| formula | space group | case | functional | remark | result | experimental value |
|---|---|---|---|---|---|---|
| tetragonal In₄P₂AsSb | P4̄m2, tetragonal | As_{P}⁰ defect, 32-atom host supercell | HSE06 | - | calculated width of the largest electronic gap close to EF 0.493 eV; calculated ε(lowest unoccupied) − ε(highest occupied) 0.493 eV | - |
| monoclinic GaIn₂BP₄ | Pm, monoclinic | - | HSE06 | - | calculated width of the largest electronic gap close to EF 0.901 eV; calculated ε(lowest unoccupied) − ε(highest occupied) 0.901 eV | - |
| monoclinic MoTiZr₃C₅ | Cm, monoclinic | V_{C}⁰ defect (site 2 of 5), pure-element reservoirs, 30-atom supercell | PBEsol | - | ΔEf 0.83 eV | - |
| cubic Ir₇Ti₄Si₆ | Im3̄m, cubic | Ta_{Ti} defect, on 1 of 8 sublattice sites | HSE06 | doubtful: it includes the strain energy of another functional's geometry | substitution energy E_sub 1.54 eV | - |
| (101̄1) corundum-type V₂O₃ surface | - | film thickness 4.0 Å | HSE12 | - | total magnetic moment per atom 0.40 μB/atom | - |
| tetragonal W₅V₄ | I4/mmm, tetragonal | - | r²SCAN | - | DOS within ~0.4 eV of EF 0.774 states/eV per atom | - |
| Ti4RuPd | P4/mmm | - | MVS | - | calculated band gap Eg 0.00 eV | - |
| 1T-TiS₂ | - | Si_{S} defect, on 1 of 18 sublattice sites | r²SCAN | doubtful: it includes the strain energy of another functional's geometry | substitution energy E_sub 3.77 eV | - |
| tetragonal Zn₃AgTi₁₂ | P4/mmm, tetragonal | Ga_{Zn} defect (site 1 of 2), on 1 of 6 sublattice sites | r²SCAN | - | a 4.015 angstrom; c lattice constant 16.14 angstrom; average distance from the impurity site to the 12 nearest atoms 2.829 angstrom; ΔV_atom/V_atom 0.011 % | - |
| monoclinic Ga₅InPAs₅ | P2, monoclinic | Se_{As} defect (site 3 of 3), on 1 of 10 sublattice sites | PBEsol | doubtful | substitution energy E_sub 0.17 eV | - |
| trigonal Sn₈Cu₃Au₅ | P3m1, trigonal | Nᵢ⁰ defect, 48-atom host supercell | r²SCAN | - | maximum atomic displacement in the host lattice 0.529 angstrom | - |
| tetragonal Au₈NbTi | P4/m, tetragonal | - | WC | doubtful: it includes the strain energy of another functional's geometry | mixing enthalpy with respect to I4/m TiAu₄ and I4/m NbAu₄ 3.120 meV per atom | - |
| monoclinic NbTa₃Ti₄C₈ | C2/m, monoclinic | P_{C} defect (site 2 of 4), 12.5% P substitution | HSEsol | - | DOS within ~0.4 eV of EF 0.279 states/eV per atom | - |
| rhombohedral Ga₃AlAuCu₃Zr₄ | R3m, rhombohedral | - | PBEsol | - | enthalpy of formation -0.43 eV atom⁻¹ | - |
| (010) orthorhombic CrMo surface | Cmmm, orthorhombic | film thickness 10.7 Å | LDA | doubtful: it includes the strain energy of another functional's geometry | surface energy γ 3.17 J m⁻² | - |
| FeAl5 | Pmma | (001) surface, 13.9 Å film | OFR2 | - | E_vac − EF 4.28 eV | - |
| Li2CoCrO4 | P2/m | Fe substituting for Co, 1 in 8 | PBEsol | - | a 4.919 angstrom; unit-cell parameter b 2.828 angstrom; c lattice constant 5.015 angstrom; average distance from the impurity site to the 6 nearest atoms 2.035 angstrom; ΔV_atom/V_atom 0.663 % | - |
| tetragonal ordered Mg₀.₈Zn₀.₂Rh | P4/mmm, tetragonal | V_{Mg}⁰ defect (8-fold site), 40-atom host supercell | r²SCAN | - | DOS within ~0.4 eV of EF 0.769 states/eV per atom | - |
| Rh3Pt7 | - | (100) film, about 14 Å thick ({110} on the underlying cubic axes), with Ru for the outermost Pt | r²SCAN | - | DOS within ~0.2 eV of EF 1.366 states/eV per atom; spin polarisation near the Fermi level 13.49 %; largest on-site spin moment 2.018 μB | - |
| trigonal Al₄In₂N₅As | P3m1, trigonal | V_{Al}⁰ defect (site 2 of 4), 48-atom host supercell | r²SCAN | - | maximum atomic displacement in the host lattice 0.315 angstrom | - |
| Heusler Co₂FeGe | - | Pb_{Co} defect, on 1 of 16 sublattice sites | r²SCAN | - | DOS within ~0.4 eV of EF 0.487 states/eV per atom; spin polarisation near the Fermi level -43.67 %; total spin magnetic moment of the cell 48.61 μB; largest on-site spin moment 3.206 μB | - |
| hexagonal NbCo₃Li₂O₈ | P6₃mc, hexagonal | vanadium substituting for cobalt, on 1 of 6 sublattice sites | PBEsol | - | a 5.714 angstrom; c lattice constant 9.331 angstrom; average distance from the impurity site to the 6 nearest atoms 1.948 angstrom; ΔV_atom/V_atom 1.665 % | - |
| (100) tetragonal AlZnAu₂La surface | I4̄m2, tetragonal | film thickness 8.4 Å | HSE06 | - | E_vac − EF 3.62 eV | - |
| PtSn2V2Se10 | Cm | - | LDA | - | DOS within ~0.4 eV of EF 0.601 states/eV per atom; spin polarisation near the Fermi level 45.11 %; largest on-site spin moment 1.016 μB | - |
| zircon-type VLuO₄ | - | - | PBEsol | - | mean atomic volume 12.7 Å^3/atom | volume = 12.80 Å³/atom (298 K, diffraction) |
| (100) tetragonal ZrPdAs₂ surface | P4/nmm, tetragonal | film thickness 7.7 Å | optB88-vdW | - | DOS within ~0.2 eV of EF 0.637 states/eV per atom | - |
| (001) orthorhombic InMgCa surface | Pnma, orthorhombic | film thickness 8.7 Å | SCAN+rVV10 | - | DOS within ~0.2 eV of EF 0.874 states/eV per atom | - |
| rhombohedral HfBaP₂ | R3̄m, rhombohedral | - | PBEsol | - | DOS within ~0.2 eV of EF 0.188 states/eV per atom; average electron speed at the Fermi level 5.657 10⁵ m/s | - |
| orthorhombic Ga₂AuMn | Pmma, orthorhombic | - | PBEsol | - | mean atomic volume 15.1 Å^3/atom | - |
| orthorhombic InSc₄S₂ | Cmcm, orthorhombic | V_{In}⁰ defect, pure-element reservoirs, 28-atom supercell | PET-OMat-S (machine-learned potential) | - | ΔEf 2.15 eV | - |
| LaPdAuGe2 | P4/nmm | (100) surface, 6.6 Å film | PBEsol | - | E_vac − EF 4.14 eV | - |
| monoclinic ordered In₀.₅Ga₀.₅S | C2/c, monoclinic | - | r²SCAN+SOC | - | effective mass of electrons 0.30 m₀ | - |